Experiment gives BiSbSe2Te (alloy, R-3m) at ambient pressure a highest zone-centre phonon of 186.6 cm⁻¹ (5 K, Raman). We ran rVV10 on BiSbSe2Te (space group #11) (pressurized to 3 GPa) (remark: without LO-TO splitting) and found that its highest optical phonon frequency at Γ is 179 1/cm.

When hexagonal tungsten disilicide (under biaxial strain of +2% in the (10-10) plane) is calculated with B3PW91, the calculated lowest direct band-gap energy E_dir is 1.448 eV.

We ran GGA-PBEsol on WGe2 (space group I4/mmm) (+1% uniaxial strain along [110]) and found that its lowest zone-center optical phonon frequency (negative if imaginary) is 161.3 1/cm.

We ran r²SCAN+D3(BJ)-ATM on K3BO3 (space group #176) (constrained to the Tl3BO3 lattice) and found that its relative permittivity εr (electronic contribution, averaged over directions) is 2.139 and its n∞ (orientational average) is 1.462.

We ran r²SCAN on KSrRhF6 (space group P312) (+0.5% biaxial strain in the (11-20) plane) and found that its lowest zone-center optical phonon frequency (negative if imaginary) is -56.84 1/cm, its relative permittivity εr (electronic contribution, averaged over directions) is 2.277 and its n∞ (orientational average) is 1.509.

We ran HSE on Zr3ZnAl2 (space group #123) and found that its formation energy from the elements is -0.41 eV atom⁻¹.

When Te4Sb3AsBr4 (space group #8) (constrained to the Te4Sb3AsI4 lattice) is calculated with DSH, the calculated lowest direct band-gap energy E_dir is 1.490 eV.

When W4Si7Ge (space group #44) is calculated with HSE, the formation energy from the elements is -0.31 eV atom⁻¹.